| formula | symmetry | method | formation energy [eV/atom] | experimental value |
|---|---|---|---|---|
| Pr-Mg-Sn compound PrMgSn | No. 139 | r2SCAN | -0.70 | - |
| SrMnSn2Br8 | P2/m | r2SCAN+U+rVV10 | -1.27 | - |
| CaNi6Ga6 | Immm | r2SCAN | -0.42 | - |
| Rh-Zn compound RhZn5 | No. 189 | r2SCAN | -0.23 | - |
| beta-YAl3 | No. 166 | r2SCAN | -0.46 | YAl3 (P63/mmc): formation enthalpy = -185.6 kJ/mol (Calvet calorimetry) |
| DyCd3 | Cmcm | r2SCAN | -0.33 | - |
| Ra2GdCu2CoO7 | No. 47 | r2SCAN+U | -2.09 | - |
| Ba3HfS5 (barium hafnium sulfide) | No. 140 | r2SCAN+rVV10 | -2.24 | - |
| Ba-Ir-In-Sn compound Ba2Ir2In3Sn | No. 8 | r2SCAN | -0.53 | - |
| Ca3Co2O7 (calcium cobalt oxide) | No. 9 | r2SCAN+U | -2.13 | - |
| K2LiTaO4 (potassium lithium tantalum oxide) | No. 82 | r2SCAN | -2.50 | - |
| LaPd6P4 (lanthanum palladium phosphide) | No. 187 | r2SCAN | -0.66 | - |
| FrYbMnSe3 (francium ytterbium manganese selenide) | No. 63 | r2SCAN+rVV10 | -1.55 | - |
| C5H5CdCl3N4 | No. 14 | r2SCAN+rVV10 | -0.30 | - |
| Ba3Pt2Zn2As4 (barium platinum zinc arsenide) | No. 164 | r2SCAN+rVV10 | -0.97 | - |
| fcc Y | - | r2SCAN | 0.09 | - |
| RaGaH5 (radium gallium hydride) | No. 4 | r2SCAN | -0.31 | - |
| Cs2PdNp3O12 (cesium palladium neptunium oxide) | No. 166 | r2SCAN | -2.49 | - |
| Ba4NTe2 | No. 139 | r2SCAN+rVV10 | -1.41 | - |
| Hf-Pd-Zn-In compound HfPdZnIn | No. 216 | r2SCAN | -0.43 | - |
| Rb2Li2P2Se6 | C2/m | r2SCAN+rVV10 | -0.88 | - |
| Sc-Ir-Pd-Al compound Sc2IrPdAl4 | No. 38 | r2SCAN | -0.86 | - |
| Ba3Ga2As4 (barium gallium arsenide) | No. 15 | r2SCAN+rVV10 | -1.07 | - |
| BaMg4Si2 (barium magnesium silicide) | No. 65 | r2SCAN | -0.27 | - |